First-principles data

Q: What does r2SCAN give for Cu2ZnO4 [I41/amd] (remark: doubtful: two programs disagree under PBEsol)?
A: The c-axis lattice parameter is 10.47 angstrom.

Task: estimate the r2SCAN result for IGZO [R3m] (under biaxial strain of +1% in the (10-10) plane).
Answer: c-axis lattice parameter 26.07 angstrom, crystallographic density Dx 6.292 g/cm³, mean distance to the closest neighbouring atom 1.991 angstrom, smallest first-neighbour distance of indium 2.185 angstrom, longest In–neighbour distance in the first coordination sphere 2.208 angstrom and (10-10) out-of-plane strain -1.054 %
Experimentally, InGaZnO4 (R-3m) has a density of 6.1 g/cm³ (single crystal, epitaxial film, X-ray reflectivity).

Q: What does r2SCAN give for MnOsAl [P4/nmm] (-2% [100] uniaxial strain)?
A: The c-axis lattice parameter is 9.458 angstrom, the crystallographic density Dx is 12.11 g/cm³, the mean distance to the closest neighbouring atom is 2.493 angstrom, the smallest first-neighbour distance of aluminum is 2.484 angstrom, the longest Al–neighbour distance in the first coordination sphere is 2.843 angstrom and the average lateral strain is 0.684 %.

Q: What does rVV10 give for InGeCrF6 [P3] (remark: doubtful)?
A: The c-axis lattice parameter is 5.232 angstrom, the smallest first-neighbour distance of germanium is 2.035 angstrom and the longest Ge–neighbour distance in the first coordination sphere is 2.035 angstrom.

Task: estimate the r2SCAN result for Ba4CoCuAg2N2 [I4/mmm] (remark: doubtful: two programs disagree under PBEsol).
Answer: c-axis lattice parameter 7.173 angstrom

Q: What does r2SCAN give for ZnMoO4 [I41/a] (remark: doubtful: two programs disagree under PBEsol)?
A: The c-axis lattice parameter is 11.76 angstrom.

Q: What does HSE06 give for BaLaNO [R3m] (under biaxial strain of +0.5% in the (10-10) plane)?
A: The c-axis lattice parameter is 19.13 angstrom, the crystallographic density Dx is 6.397 g/cm³, the mean distance to the closest neighbouring atom is 2.576 angstrom, the smallest first-neighbour distance of oxygen is 2.646 angstrom, the longest O–neighbour distance in the first coordination sphere is 2.758 angstrom and the (10-10) out-of-plane strain is -0.526 %.

Task: estimate the r2SCAN result for CuIn3Sb2Te2 [P-4m2] (-1% uniaxial strain along [100]).
Answer: c-axis lattice parameter 12.76 angstrom, crystallographic density Dx 5.767 g/cm³, mean distance to the closest neighbouring atom 2.736 angstrom, smallest first-neighbour distance of copper 2.608 angstrom, longest Cu–neighbour distance in the first coordination sphere 2.616 angstrom and average lateral strain 0.284 %

Q: What does r2SCAN give for SrMoF6 [I4/m] (-2% [110] uniaxial strain)?
A: The c-axis lattice parameter is 8.745 angstrom, the crystallographic density Dx is 3.065 g/cm³ and the mean distance to the closest neighbouring atom is 2.008 angstrom.

Q: What does r2SCAN+D3(BJ) give for Pt3SO5 [R3] (remark: doubtful)?
A: The c-axis lattice parameter is 13.20 angstrom.

Task: estimate the PBEsol result for Zn5SSe4 [R3m] (under biaxial strain of -1.2% in the (11-20) plane).
Answer: c-axis lattice parameter 47.74 angstrom, crystallographic density Dx 5.239 g/cm³, mean distance to the closest neighbouring atom 2.385 angstrom, smallest first-neighbour distance of sulfur 2.307 angstrom, longest S–neighbour distance in the first coordination sphere 2.373 angstrom and (11-20) out-of-plane strain 0.953 %

Task: estimate the r2SCAN result for W2GaC [P63/mmc] (at a pressure of 6 GPa) (remark: doubtful).
Answer: c-axis lattice parameter 13.08 angstrom

Task: estimate the r2SCAN result for Sr2PtPd3 [R-3m] (under biaxial strain of -0.8% in the (10-10) plane).
Answer: c-axis lattice parameter 13.44 angstrom, crystallographic density Dx 9.569 g/cm³, mean distance to the closest neighbouring atom 2.905 angstrom, smallest first-neighbour distance of strontium 3.207 angstrom, longest Sr–neighbour distance in the first coordination sphere 3.398 angstrom and (10-10) out-of-plane strain 0.787 %

Task: estimate the r2SCAN result for Hg4ZnS5 [I-4m2] (+1% uniaxial strain along [100]).
Answer: c-axis lattice parameter 29.23 angstrom, crystallographic density Dx 6.919 g/cm³, mean distance to the closest neighbouring atom 2.504 angstrom, smallest first-neighbour distance of mercury 2.559 angstrom, longest Hg–neighbour distance in the first coordination sphere 2.564 angstrom and average lateral strain -0.356 %

Q: What does HSE06 give for BaScSiF [P4/nmm] (under biaxial strain of -0.75% in the (100) plane)?
A: The c-axis lattice parameter is 9.303 angstrom, the crystallographic density Dx is 3.819 g/cm³, the mean distance to the closest neighbouring atom is 2.684 angstrom, the smallest first-neighbour distance of barium is 2.673 angstrom, the longest Ba–neighbour distance in the first coordination sphere is 2.692 angstrom and the (100) out-of-plane strain is 0.416 %.

Task: estimate the r2SCAN result for Mg4YSc3Ir2 [Amm2] (remark: doubtful: two programs disagree under PBEsol).
Answer: c-axis lattice parameter 21.32 angstrom

Task: estimate the HSE06 result for B2NP [P3m1] (under biaxial strain of +3% in the (10-10) plane).
Answer: c-axis lattice parameter 4.987 angstrom, crystallographic density Dx 3.034 g/cm³, mean distance to the closest neighbouring atom 1.699 angstrom, smallest first-neighbour distance of nitrogen 1.626 angstrom, longest N–neighbour distance in the first coordination sphere 1.786 angstrom and (10-10) out-of-plane strain -0.801 %

Task: estimate the HSE06 result for cadmium cyanamide [R-3m] (under biaxial strain of -0.8% in the (11-20) plane).
Answer: c-axis lattice parameter 14.41 angstrom, crystallographic density Dx 4.746 g/cm³, mean distance to the closest neighbouring atom 1.510 angstrom, smallest first-neighbour distance of nitrogen 1.225 angstrom, longest N–neighbour distance in the first coordination sphere 1.225 angstrom and (11-20) out-of-plane strain 0.952 %
When unstrained CdCN2 (R-3m) is measured, a = 3.532, c = 14.555 Å (diffraction).

Task: estimate the r2SCAN result for niobium arsenide [I41md] (under biaxial strain of -2.4% in the (100) plane).
Answer: c-axis lattice parameter 11.50 angstrom, crystallographic density Dx 8.125 g/cm³, mean distance to the closest neighbouring atom 2.601 angstrom, smallest first-neighbour distance of arsenic 2.588 angstrom, longest As–neighbour distance in the first coordination sphere 2.616 angstrom and (100) out-of-plane strain 2.326 %
Experimentally, unstrained NbAs (I41md) has a = 3.45, c = 11.671 Å (single crystal, 295 K, single-crystal X-ray diffraction). Experimentally, unstrained NbAs (tetragonal, I41md) has a density of 7.93 g/cm³.

Q: What does r2SCAN give for Si2GeS6 [Fdd2] (remark: doubtful: two programs disagree under PBEsol)?
A: The c-axis lattice parameter is 7.782 angstrom.

Task: estimate the HSE06 result for Cd3SnSe4 [I-42m] (-2% [100] uniaxial strain).
Answer: c-axis lattice parameter 12.66 angstrom, crystallographic density Dx 5.148 g/cm³, mean distance to the closest neighbouring atom 2.697 angstrom, smallest first-neighbour distance of tin 2.890 angstrom, longest Sn–neighbour distance in the first coordination sphere 2.890 angstrom and average lateral strain 0.864 %

Q: What does r2SCAN give for CsKZrF6 [P312] (under biaxial strain of -3% in the (10-10) plane)?
A: The c-axis lattice parameter is 5.614 angstrom, the crystallographic density Dx is 3.105 g/cm³, the mean distance to the closest neighbouring atom is 2.189 angstrom, the smallest first-neighbour distance of fluorine is 2.016 angstrom, the longest F–neighbour distance in the first coordination sphere is 2.020 angstrom and the (10-10) out-of-plane strain is 2.871 %.

Task: estimate the r2SCAN result for MgLi2SiTe4 [I-42m] (-2% [100] uniaxial strain).
Answer: c-axis lattice parameter 12.70 angstrom, crystallographic density Dx 3.957 g/cm³, mean distance to the closest neighbouring atom 2.615 angstrom, smallest first-neighbour distance of lithium 2.728 angstrom, longest Li–neighbour distance in the first coordination sphere 2.732 angstrom and average lateral strain 0.816 %

Q: What does r2SCAN give for Ga4N3As [P3m1] (under biaxial strain of -1.5% in the (10-10) plane)?
A: The c-axis lattice parameter is 11.11 angstrom, the crystallographic density Dx is 6.071 g/cm³, the mean distance to the closest neighbouring atom is 1.991 angstrom, the smallest first-neighbour distance of gallium is 1.929 angstrom, the longest Ga–neighbour distance in the first coordination sphere is 2.027 angstrom and the (10-10) out-of-plane strain is 1.208 %.